Computed values

ScMgB [P-3m1], (0001) surface / the study of adsorption in BEEF-vdW (on RPBE's structures) / σ$_{BEEF}$-vdW(ΔE$_{ads}$(O)): 0.43 eV
spinel CdIn2O4 [Fd-3m] / DFT (r2SCAN) / cell volume per atom: 14 Å³/atom; vs observed: volume 13.75 Å³/atom (diffraction)
Ni3In [Pm-3m] / DFT (r2SCAN) / total magnetic moment per atom: 0.2 μB per atom
β-potassium chromate(VI) / hybrid DFT (HSE06) / calculated smallest direct gap: 4.50 eV
KCuTe2 [P21/c] / r²SCAN+rVV10 / elastic shear modulus: 10 GPa / Young's modulus: 26 GPa
Ti3SnN [Cmcm] / DFT (r2SCAN) / elongation of the equilibrium morphology: 1.1 / flatness of the equilibrium crystal shape: 1.08 / area fraction of the dominant facet family in the Wulff shape: 37 % / area-weighted mean surface energy from the Wulff construction: 1.763 J m⁻² / formation energy ΔE$_{f}$ for a 5 nm crystallite: -0.864 eV atom⁻¹ / particle sphericity from the Wulff construction: 0.93
cubic cobalt palladium silicide (CoPd$_{3}$Si$_{8}$) [Pm$\bar{3}$m], (110)-oriented surface, spin-restricted / DFT (r2SCAN) / surface energy: 1.1 J m⁻²
monoclinic In$_{2}$GeSe$_{4}$ [C2/m] / r²SCANh / cell volume per atom: 25 Å³/atom
trigonal titanium vanadium carbide (Ti$_{2}$VC$_{3}$) [P$\bar{3}$m1] / DFT (r2SCAN) / elastic shear modulus: 211 GPa / Young's modulus: 507 GPa
orthorhombic HfGeTe$_{3}$ [Pnma] / DFT (r2SCAN) / calculated E$_{gap}$: 0.3 eV
monoclinic iron nickel boride (Fe$_{3}$Ni$_{3}$B$_{2}$) [P2$_{1}$], (110)-oriented surface / DFT (r2SCAN) / r²SCAN adsorption energy of O: -1.332 eV
HfCl [Fm-3m] / DFT (r2SCAN) / calculated E$_{gap}$: 0.0 eV
BaIn2P2 [P63/mmc] / r²SCAN+rVV10 / formation energy from the elements: -0.8 eV atom⁻¹
trigonal ordered GaSe$_{0.5}$S$_{0.5}$ [P$\bar{3}$m1] / r²SCAN+D4 / E$_{exfol}$: 15.1 meV Å⁻²
L12 zirconium trialuminide(221) slab [Pm$\bar{3}$m] / DFT (r2SCAN) / surface energy: 1.4 J m⁻²
monoclinic magnesium zinc telluride (MgZn$_{2}$Te$_{3}$) [Cc] / G0W0 from r²SCAN (with r²SCAN's spin-orbit coupling added) / calculated spin-orbit-corrected G0W0 minimum direct gap: 2.75 eV / calculated minimum direct gap minus fundamental gap from G0W0 with spin-orbit coupling: 0.00 eV
orthorhombic HgAg$_{2}$SiO$_{4}$ [Fmm2] / hybrid DFT (HSE06) / calculated E$_{gap}$: 1.1 eV
rhombohedral vanadium manganese silicide (V$_{3}$Mn$_{3}$Si$_{2}$) [R3m] / DFT (r2SCAN) / formation energy from the elements: -0.4 eV atom⁻¹
Ho3GeTe2 [Fddd] / r²SCAN+rVV10 / K$_{0}$: 71 GPa
B2 NiMn(110) slab / DFT (r2SCAN) / surface energy: 2.0 J m⁻²
CaO3 [Aea2], P on O's site / the study of a defect (r²SCAN, against HSE06's band edges, with one trapped carrier's self-interaction removed) / energy of formation of the defect with the Fermi energy at the gap centre, in the growth limit that favours it: 0.01 eV / ΔH$_{f}$ of the defect at E$_{F}$ = E$_{VBM}$ + E$_{g}$/2 on its energetically preferred site, in its most favorable growth limit: 0.01 eV
HfCuGa [P63mc] / DFT (r2SCAN) / total magnetic moment per atom: 0.0 μB per atom
Th3P4-type La$_{3}$Se$_{4}$ / DFT (r2SCAN) / formation energy from the elements: -2.3 eV atom⁻¹; vs observed: formation enthalpy -1340 kJ/mol, or -1.984 eV/atom (298 K)
orthorhombic GeSeS [I2$_{1}$2$_{1}$2$_{1}$] / G0W0 with spin-orbit coupling / calculated E$_{gap}$: 3.1 eV
hexagonal SrNi$_{3}$ intermetallic [P6$_{3}$/mmc] / DFT (r2SCAN) (remark: the magnetic order is undecided) / total magnetic moment per atom: 0.0 μB per atom
hexagonal Mg$_{3}$Pt intermetallic [P6$_{3}$cm], (10$\bar{1}$0)-oriented surface / DFT (r2SCAN) / surface energy: 1.1 J m⁻²
rhombohedral lanthanum iridium iodide (La$_{4}$Ir$_{2}$I) [R$\bar{3}$m] / r²SCAN+D4 / K$_{0}$: 35 GPa
hexagonal gadolinium yttrium oxide (GdYO$_{2}$) [P6$_{3}$/mmc], As interstitial / DFT (r2SCAN) / E$_{b}$ of one added As atom: -0.47 eV / relaxation volume Ω$_{rel}$ of an interstitial arsenic atom: 10.4 Å³ / change in total magnetic moment of the cell on adding one As atom: 0.07 μB
tetragonal Fe$_{13}$Ag$_{3}$ intermetallic [P4/mmm] / DFT (r2SCAN) / K$_{0}$: 156 GPa
Tl2Ag2GeTe4 [Ibam], (001) surface / r²SCAN+rVV10 / surface energy: 0.3 J m⁻²
cubic manganese cobalt gallium silicide (Mn$_{4}$Co$_{8}$Ga$_{3}$Si) [Pm$\bar{3}$m] / DFT (r2SCAN) / area-weighted mean surface energy from the Wulff construction: 2.202 J m⁻² / flatness of the equilibrium crystal shape: 1 / elongation of the equilibrium morphology: 1 / particle sphericity from the Wulff construction: 0.97 / formation energy ΔE$_{f}$ for a 5 nm crystallite: -0.106 eV atom⁻¹
TlVO3 [Pbcm] / hybrid DFT (HSE06) / formation energy from the elements: -2.0 eV atom⁻¹